DFT results

crystal	symmetry	system	functional	remark	volume [Å³ per atom]	experiment
chalcopyrite ZnSnP2	I-42d	-2% biaxial strain in the (001) plane	HSE06	-	22.3	-
CdSr2RhO5	Immm	-	PBEsol	-	14.0	-
C2N4O4Te3	C2/c	-	rVV10	-	17.3	-
Mg2Y3Tl	P-3m1	-	LDA	-	25.1	-
Hf2NiCu3AlGa	P3m1	under biaxial strain of +2.25% in the (0001) plane	PBEsol	-	15.1	-
MgNb2S4	Pnnm	-	PBEsol	-	17.6	-
Sb3AlN2As2	P3m1	-	LDA	-	21.8	-
IrAu7	Fm-3m	-	OFR2	-	16.7	-
CS2 (carbon disulfide)	P42/mnm	under biaxial strain of +0.75% in the (001) plane	PET-OMAD-S+D3(BJ) (machine-learned potential)	doubtful: it relaxed to a cell whose proportions differ from the given one's by over 8%	24.2	-
chalcopyrite AuInSe2	-	-	TM	-	27.3	-
C8H8O2Te2	P-1	under biaxial strain of +0.5% in the (001) plane	r²SCAN+D3(BJ)-ATM	-	11.8	-
C40 chromium disilicide	-	under biaxial strain of +0.75% in the (0001) plane	HSE06	-	11.5	unstrained CrSi2 (P6422): volume 12.02 Å³/atom (diffraction)
Ca2ZnSb2	C2/m	-	SevenNet-l3i5 (machine-learned potential)	-	27.7	-
post-aragonite calcium carbonate	-	-	HSE06	-	10.8	CaCO3 (R-3c): volume 12.25 Å³/atom (diffraction)
InPd6Te	P4/mmm	-	PBEsol	-	16.0	-
Ta2NbB6	R-3m	-	r²SCAN	-	9.2	-